DFT results

crystal & space group & system & theory & remark & result & experimental value \\
\hline
TaCuAl intermetallic & Amm2, #38 & neutral Cu-on-Al antisite ($\mathrm{Cu_{Al}}$) (next to 4 Al, 2 Cu and 6 Ta), supercell size: 36 atoms & r2SCAN & doubtful & density of electronic states g(E) within roughly 0.4 eV on either side of the Fermi level 0.583 states/eV per atom & - \\
ZnF2 & Fm-3m & - & PBEsol & - & V/N 10.3 A^3/atom & ZnF2 (P42/mnm): volume = 11.56 Å³/atom (diffraction) \\
alpha-quartz SiO2 & P3221 & (0001) surface, 5.5 Å film & PET-MAD-S 1.6 (machine-learned potential) & - & surface energy 2.55 J m⁻² & SiO2 (quartz, P3121): mean surface energy = 0.78 J/m² (powder) \\
cadmium zirconium oxide CdZrO$_{3}$ & R32, #155 & - & PBEsol & - & static dielectric constant κ 21.6 & - \\
ZnSiN$_{2}$ & P3m1, #156 & (11-20)-oriented surface, 7.6 Å slab & PBEsol & - & surface energy 1.21 J m⁻² & - \\
W3Re & R-3m & (0001) surface, 3.6 Å film & PBEsol & - & mean nearest-neighbour (NN) spacing 2.447 Å; film thickness t from the outermost nuclear positions 2.391 Å; minimum nearest-neighbour distance 2.320 Å & - \\
InSb$_{3}$Se$_{6}$ & Cm, #8 & neutral Se vacancy ($\mathrm{V_{Se}}$) (site 6 of 6), pure-element reservoirs, 30-atom supercell & LDA & doubtful: it includes the strain energy of another functional's geometry & E$_{form}$ 1.74 eV & - \\
W3MoS8 & P-6m2 & Cl substituting for S (site 2 of 4), 1 in 24 & r2SCAN & - & calculated ε(lowest unoccupied) − ε(highest occupied) 0.000 eV & - \\